Computed values

At the r2SCANh level, Heusler Ru2TaAl (space group Fm-3m) shows a calculated Eg^dir of 0.94 eV, a density of 11.82 g/cc and an E_hull (compound itself excluded from the hull) of -239 meV per atom.

According to DFT-HSE06, Cs1 S2 Tb1 (space group P63/mmc) (remark: 4f levels left out) has a calculated Eg^dir of 3.69 eV and a calculated fundamental gap including spin–orbit effects of 3.01 eV.

At the DFT-HSE06 level, Al1 As2 S5 Tl1 (space group P1) shows a calculated Eg^dir of 2.91 eV and a calculated fundamental gap including spin–orbit effects of 2.42 eV.

According to DFT-HSE06, perovskite mercury titanate (space group R-3c) has a calculated Eg^dir of 2.86 eV, a density of 8.71 g/cc and an E_hull (compound itself excluded from the hull) of 102 meV per atom.

At the DFT-r2SCAN level, As4 Si27 (space group I-43m) shows a calculated Eg^dir of 0.82 eV.

At the DFT-HSE06 level, Cu3 Ga3 Se2 Te4 (space group C2) shows a calculated Eg^dir of 1.31 eV and a calculated fundamental gap including spin–orbit effects of 1.11 eV.

At the DFT-HSE06 level, ordered InTe0.5Se0.5 (space group P-6m2) shows a calculated Eg^dir of 0.70 eV and a calculated fundamental gap including spin–orbit effects of 0.58 eV.

At the DFT-HSE06 level, beryllium silicon nitride (BeSiN2) (space group P212121) shows a calculated Eg^dir of 7.21 eV.

At the r2SCAN+rVV10 level, Mo2 O11 V2 (space group P1) (no spin) shows a calculated Eg^dir of 2.07 eV.

According to DFT-HSE06, B4 H1 N5 Sr1 (space group P21/c) has a calculated Eg^dir of 4.01 eV.

At the vdW-DF-cx level, Rb2Na12Sr3Te10 (space group R-3m) shows a calculated Eg^dir of 1.63 eV.

According to DFT-HSE06, CsAl2Hf2F15 (space group C2) has a calculated Eg^dir of 9.50 eV.

According to r2SCAN+rVV10, F3 O30 Sb23 (space group Cm) has a calculated Eg^dir of 2.57 eV.

At the DFT-HSE06 level, Li4 Mg1 O3 (space group Ibca) shows a calculated Eg^dir of 5.99 eV, a density of 2.29 g/cc and an E_hull (compound itself excluded from the hull) of 27 meV per atom.

According to r2SCANh, B1 Cu1 S2 (space group I-42d) has a calculated Eg^dir of 2.60 eV, a density of 4.09 g/cc and an E_hull (compound itself excluded from the hull) of -47 meV per atom. Experiment gives B1 Cu1 S2 (I-42d) an optical gap of 3.61 eV (at an unstated temperature, by diffuse reflectance, on a powder).

At the DFT-HSE06 level, actinium phosphide (AcP) (space group Fm-3m) shows a calculated Eg^dir of 0.75 eV and a calculated fundamental gap including spin–orbit effects of 0.48 eV.

According to DFT-r2SCAN, I6 Pb2 Ru1 (space group P-31m) has a calculated Eg^dir of 1.51 eV.

According to DFT-HSE06, Ge1 Li1 Ni1 Sc1 (space group F-43m) has a calculated Eg^dir of 1.32 eV and a calculated fundamental gap including spin–orbit effects of 0.87 eV.

According to DFT-r2SCAN, Co1 O12 Ta3 Ti2 (space group Cmm2) has a calculated Eg^dir of 0.25 eV.

At the DFT-HSE06 level, Ba1 Ce1 N3 Ti1 (space group P21/c) shows a calculated Eg^dir of 1.99 eV and a calculated fundamental gap including spin–orbit effects of 1.91 eV.

According to DFT-HSE06, ordered GaSe0.5S0.5 (space group Pmn21) has a calculated Eg^dir of 2.73 eV.

At the r2SCAN+rVV10 level, Cu10 Li12 Te11 (space group C2) shows a calculated Eg^dir of 1.68 eV.

At the DFT-HSE06 level, vanadium antimonate (VSbO4) (space group C2/c) shows a calculated Eg^dir of 2.94 eV.

According to r2SCAN0, F6 In1 Sc1 (space group R-3) has a calculated Eg^dir of 9.82 eV, a density of 3.58 g/cc and an E_hull (compound itself excluded from the hull) of 1 meV per atom.